Calculated properties

DFT-LDA predicts that CaFCl (space group P4/nmm) (-0.75% biaxial strain in the (001) plane) has a static permittivity of 9.1.
DFT-LDA predicts that B₂NP (space group R3m, rhombohedral) has a calculated smallest direct gap of 1.460 eV.
PBE0@PBE predicts that Sn₂S₃Se (space group P2₁/m, monoclinic) (-2.25% biaxial strain in the (001) plane) has a calculated band gap of 2.09 eV.
PBE+D3(BJ) predicts that Mo₄Se₃Te₅ (space group Pm, monoclinic) (+1% biaxial strain in the (001) plane) has a calculated band gap of 0.00 eV.
GGA-PBEsol predicts that Al₃AsSe₃ (space group R3m, rhombohedral) (remark: doubtful) has a density of states within about 0.2 eV of the Fermi level of 0.428 states/eV per atom.
HSE06@PBE gives Ge₅SiN₈ (space group Pm, monoclinic) (+2.4% shear strain between [010] and [001]) a calculated smallest direct gap of 3.720 eV.
PET-OMAD-S (machine-learned potential) gives Cd2SSe (space group Cm) (Cm order with 50% unlike pairs) an energy of formation of -0.60 eV per atom.
HSE06@PBE gives InGaN₂ (space group P-4m2, tetragonal) (+4.5% uniaxial strain along [001]) a calculated band gap of 1.19 eV. In the lab, In0.5Ga0.5N (alloy, wurtzite, P63mc) shows a band gap of 1.75 eV (film, 295 K, optical absorption).
PBE+D3(BJ) predicts that WSSe (space group P3m1, trigonal) (-0.75% uniaxial strain along [11-20]) (remark: doubtful) has a mean electron mass of 0.48 electron masses.
HSE predicts that Ti₃PtS₈ (space group R-3m, rhombohedral) (on the lattice of Sn3PtS8) has a calculated smallest direct gap of 1.005 eV.
DFT-LDA predicts that Hf2GeSiO8 (space group I-4) has a mean electron mass of 1.20 electron masses.
GGA-PBE predicts that AgGaTi₂O₆ (space group P4/mmm, tetragonal) has a density of states within about 0.2 eV of the Fermi level of 0.259 states/eV per atom.